{"compound": "MgHgZnCdTe4", "space_group": "Cm", "system": "-3% biaxial strain in the (010) plane", "method": "PBEsol+D3", "energy difference ΔE with respect to the unstrained lattice [meV atom⁻¹]": 8.205, "⟨σ_∥⟩ (tension positive) [GPa]": -1.118}
{"compound": "Hg2Ge2Bi3As", "space_group": "C2", "method": "r²SCAN", "E_form [eV per atom]": 0.1}
{"compound": "tetragonal NbSr2O4", "space_group": "I4/mmm", "system": "external pressure of 20 GPa", "method": "r²SCAN", "lowest zone-center optical phonon frequency (negative if imaginary) [cm^-1]": 129.4}
{"compound": "rhombohedral Al7PAs4Sb2", "space_group": "R3m", "method": "GGA-PBEsol", "remark": "doubtful", "mean clamped-ion dielectric constant": 10.18, "average lattice thermal conductivity at 300 K [W/m·K]": 25.17, "κ_L perpendicular to c at 300 K [W/m·K]": 29.80, "κ_L along the c axis at 300 K [W/m·K]": 15.93, "directionally averaged lattice thermal conductivity at 300 K without isotope scattering [W/m·K]": 25.37, "directionally averaged long-wavelength refractive index": 3.190}
{"compound": "tetragonal V2InYO8", "space_group": "I-4", "method": "HSEsol", "calculated minimum direct band gap [eV]": 3.562}
{"compound": "tetragonal Zr2Ge", "space_group": "I4/mcm", "method": "MACE-MPA-0 (machine-learned potential)", "remark": "without LO-TO splitting", "highest-frequency Γ mode without LO–TO splitting [cm^-1]": 204}
{"compound": "orthorhombic CuSrBaLiO4", "space_group": "Pmmm", "method": "MS-PBEl", "average volume per atom [Å^3/atom]": 15}
{"compound": "trigonal ordered PtS1.5Te0.5", "space_group": "P3m1", "method": "BEEF-vdW", "remark": "doubtful: it relaxed to a cell whose proportions differ from the given one's by over 8%", "calculated minimum direct band gap [eV]": 0.873}
{"compound": "infinite-layer CuSrO2", "method": "PBEsol+DMFT", "largest paramagnetic-state d-shell local moment at long times [μ_B]": 0.147, "largest instantaneous d-shell moment m_inst [μ_B]": 0.747, "quasiparticle mass renormalisation": 1.558}
{"compound": "monoclinic In2Ge2ScGaTe6", "space_group": "C2", "method": "GGA-PBEsol", "density of states N(E) averaged over approximately E_F ± 0.4 eV [states/eV per atom]": 0.333}
{"compound": "rhombohedral Al2In5P4As3", "space_group": "R3m", "system": "+2.4% biaxial strain parallel to (0001)", "method": "HSE06", "unit cell dimension a [angstrom]": 4.246, "lattice parameter c [angstrom]": 70.34, "crystal density [g/cm3]": 4.431, "avg. NN distance r_NN [angstrom]": 2.524, "minimum first-shell distance around As [angstrom]": 2.450, "maximum first-shell As–neighbour separation r_max [angstrom]": 2.651}
{"compound": "rhombohedral MoSTe", "space_group": "R3m", "system": "biaxially strained by +2% in the (0001) plane, cell otherwise fixed", "method": "HSE06+D3(BJ)", "calculated minimum direct band gap [eV]": 1.652}
{"compound": "orthorhombic NiV2", "space_group": "Fmmm", "system": "-1% biaxial strain parallel to (010)", "method": "GGA-PBEsol", "lowest zone-center optical phonon frequency (negative if imaginary) [cm^-1]": 140.3}
{"compound": "cubic Rb3TeF", "space_group": "Pm-3m", "method": "r²SCAN", "calculated minimum direct band gap [eV]": 2.792}
{"compound": "rhombohedral AlMg3Ba2", "space_group": "R-3m", "method": "HSEsol", "lowest zone-center optical phonon frequency (negative if imaginary) [cm^-1]": 81.82}
{"compound": "NaGaS2", "space_group": "P-3m1", "method": "PET-OMat-S (machine-learned potential)", "average volume per atom [Å^3/atom]": 19}
{"compound": "NbC", "space_group": "Cmcm", "method": "PET-OMat-S (machine-learned potential)", "lowest zone-center optical phonon frequency (negative if imaginary) [cm^-1]": 175.0}
{"compound": "FeCoB2", "space_group": "Imm2", "method": "LDA", "E_form [eV per atom]": -0.3}
{"compound": "hexagonal Al4SiC4", "space_group": "P63mc", "system": "+1.5% axial strain in the [11-20] direction", "method": "LDA", "average volume per atom [Å^3/atom]": 11, "measured": "unstrained Al4SiC4 (P63mc): volume 11.20 Å³/atom (298 K, diffraction)"}
{"compound": "tetragonal ZnRu2V", "space_group": "P4/mmm", "system": "external pressure of 12 GPa", "method": "PET-OMAD-S (machine-learned potential)", "lowest zone-center optical phonon frequency (negative if imaginary) [cm^-1]": 157.1}
{"compound": "triclinic ordered SrSn0.25Si0.5Ge0.25O3", "space_group": "P1", "method": "GGA-PBEsol", "conduction-band effective mass [m₀]": 0.56}
{"compound": "hexagonal Ni2Ge", "space_group": "P63/mmc", "system": "biaxially strained by +2% in the (0001) plane, cell otherwise fixed", "method": "r²SCAN", "density of states N(E) averaged over approximately E_F ± 0.2 eV [states/eV per atom]": 0.609, "energy difference ΔE with respect to the unstrained lattice [meV atom⁻¹]": 13.95, "⟨σ_∥⟩ (tension positive) [GPa]": 9.184}
{"compound": "PdNi2Al", "space_group": "P4/mmm", "system": "at 2.5 GPa", "method": "GGA-PBEsol", "remark": "without LO-TO splitting", "highest-frequency Γ mode without LO–TO splitting [cm^-1]": 318}
{"compound": "Zr4NiCo", "space_group": "I422", "method": "WC", "calculated band-gap energy [eV]": 0.0}
{"compound": "trigonal PtSn2Se6", "space_group": "P-3m1", "method": "r2SCAN+rVV10", "unit cell dimension a [angstrom]": 3.788, "lattice parameter c [angstrom]": 17.84, "crystal density [g/cm3]": 6.790, "avg. NN distance r_NN [angstrom]": 2.645}
{"compound": "Sc2SbBi", "space_group": "P63/mmc", "system": "at 4 GPa", "method": "GGA-PBEsol", "lowest zone-center optical phonon frequency (negative if imaginary) [cm^-1]": 63.18}
{"compound": "hexagonal MgBaAs2", "space_group": "P-6m2", "method": "r²SCAN", "calculated band-gap energy [eV]": 0.0}
{"compound": "orthorhombic Al4PtCuTa4", "space_group": "Amm2", "method": "HSE06", "Debye temperature (elastic) [K]": 337.8}
{"compound": "CaLa2TiO6", "space_group": "R3", "method": "GGA-PBEsol", "static k value": 33}
{"compound": "monoclinic Zn5Pd", "space_group": "P2/m", "method": "PET-OMAD-S (machine-learned potential)", "average volume per atom [Å^3/atom]": 14}
{"compound": "tetragonal Hf2Lu2O5Se2", "space_group": "I4/mmm", "method": "LDA", "conduction-band effective mass [m₀]": 0.57}
{"compound": "BaHOBr", "space_group": "P3m1", "method": "r²SCAN", "mean clamped-ion dielectric constant": 3.063, "directionally averaged long-wavelength refractive index": 1.750, "birefringence Δn (n_e − n_o)": -0.057}